Calculated properties

Crystal & Space group & Case & Method & Result & experiment \\
\hline
ordered HfSe$_{1.5}$Te$_{0.5}$ & Pm, No. 6 & - & PBE+D3(BJ) & calculated density 7.833 g/cm3; average nearest-neighbor distance 2.697 Å & - \\
D022 Mn3Ga & I4/mmm & +3% uniaxial strain along [100] & revTPSS & electronic DOS in a window of about ±0.2 eV centered on the Fermi energy 0.727 states/eV per atom; ⟨v$_F$⟩ 3.094 10⁵ m/s; near-E$_F$ spin polarization -50.40 %; max. atomic spin moment m$_s$ 2.792 μ_B & unstrained Mn3Ga (I4/mmm): ordered moment = 3 μB (powder, for Mn, neutron diffraction) \\
ordered Ga$_{0.25}$Al$_{0.75}$N & Pmm2, No. 25 & - & r2SCAN meta-GGA & length of lattice vector a 3.301 Å; length of lattice vector b 4.260 Å; cell parameter along the c axis 5.719 Å; calculated density 4.268 g/cm3; average nearest-neighbor distance 1.895 Å & - \\
Ba$_2$TiPbO$_6$ & Amm2, No. 38 & - & LDA+U & computed band gap E$_g$ 0.7 eV & - \\
Zr$_2$CSn MAX phase & - & - & WC+SOC & electronic DOS in a window of about ±0.2 eV centered on the Fermi energy 0.404 states/eV per atom & - \\
Ga$_2$AlAs$_3$ & Imm2, No. 44 & +2% biaxial strain in the (001) plane, other dimensions held & DFT (PBEsol) & average nearest-neighbor distance 2.485 Å; minimum distance from As to its nearest neighbors 2.484 Å; longest As–X distance (X = first-shell neighbor) 2.492 Å & - \\
Rb4Ni6AuSn2 & R-3m & - & DFT (PBE) & heat of formation 0.2 eV/atom & - \\
TiNbAlC & P$\bar{3}$m1, No. 164 & +1.5% biaxial strain in the (0001) plane & PW91 & computed band gap E$_g$ 0.0 eV & - \\
BaCaMg4As4 & P2/m & - & PET-OMAD-S (machine-learned potential) & bulk modulus K 48 GPa & - \\
ordered Ga$_{0.5}$Al$_{0.5}$As & P3m1, No. 156 & - & GW (G₀W₀@PBE) & computed band gap E$_g$ 1.5 eV & - \\
Sr$_2$HfZrO$_6$ & P4/mbm, No. 127 & -2.4% biaxial strain in the (001) plane & HSE06@PBE & computed band gap E$_g$ 5.7 eV & - \\
3C-metallic silver & - & - & DFT (PBE) & mean atomic volume 18 Å3/atom & volume = 17.05 Å³/atom (293 K, diffraction) \\
Li$_2$Fe$_2$F$_7$ & Imm2, No. 44 & - & r2SCAN meta-GGA & total magnetic moment per atom 0.0 μ_B/atom & - \\
ZrPtSi & P4$_2$22, No. 93 & +1% uniaxial strain along [100] & PET-OMAD-S (machine-learned potential) & mean atomic volume 19 Å3/atom & unstrained ZrPtSi (Pnma): volume = 16.17 Å³/atom (295 K, diffraction) \\
Y$_2$InN$_3$ & Immm, No. 71 & - & DFT (PBE) & arithmetic mean of the Voigt and Reuss shear moduli 92.46 GPa; VRH Young's modulus 231.1 GPa; Poisson's ratio from the Hill-averaged bulk and shear moduli 0.250; longitudinal wave velocity of the polycrystalline aggregate 6.556 km s⁻¹; polycrystalline transverse sound velocity 3.787 km s⁻¹ & - \\
K$_2$Na$_2$OI$_2$ & I4/mmm, No. 139 & - & r2SCAN meta-GGA & effective mass of electrons 0.34 mₑ & - \\
In3NPAs & P3m1 & - & r2SCAN meta-GGA & electronic DOS in a window of about ±0.2 eV centered on the Fermi energy 0.098 states/eV per atom & - \\
germanium(II) telluride & - & 2D form & rSCAN & computed band gap E$_g$ 1.0 eV & - \\
Rb$_6$FeGe$_2$O$_8$ & P$\bar{1}$, No. 2 & - & PBE+U & heat of formation -1.9 eV/atom & - \\
NbZrN$_2$ & P$\bar{6}$m2, No. 187 & - & DFT (PBE) & mean atomic volume 11 Å3/atom & - \\
TiMo$_6$Al & Pm$\bar{3}$, No. 200 & +1.5% uniaxial strain along [111] & PET-OMat-S (machine-learned potential) & mean atomic volume 16 Å3/atom & - \\
Ga$_3$B$_2$N$_5$ & I$\bar{4}$m2, No. 119 & +4.5% shear strain between [001] and [110] & LAK & orientationally averaged effective hole mass (harmonic average) 0.533 mₑ; strain energy E$_s$ 10.60 meV per atom; shearing stress 7.925 GPa & - \\
Hf$_2$N$_2$S & P$\bar{3}$m1, No. 164 & - & r2SCAN meta-GGA & orientationally averaged effective hole mass (harmonic average) 0.430 mₑ; arithmetic mean of the Voigt and Reuss shear moduli 90.07 GPa; VRH Young's modulus 232.0 GPa; C$_{11}$ 316.7 GPa; C$_{12}$ 156.6 GPa & - \\
ordered Ti$_{0.5}$Hf$_{0.5}$O$_2$ & Cmmm, No. 65 & +1.6% biaxial strain in the (001) plane, other dimensions held & DFT-LDA & effective mass of electrons 0.93 mₑ & - \\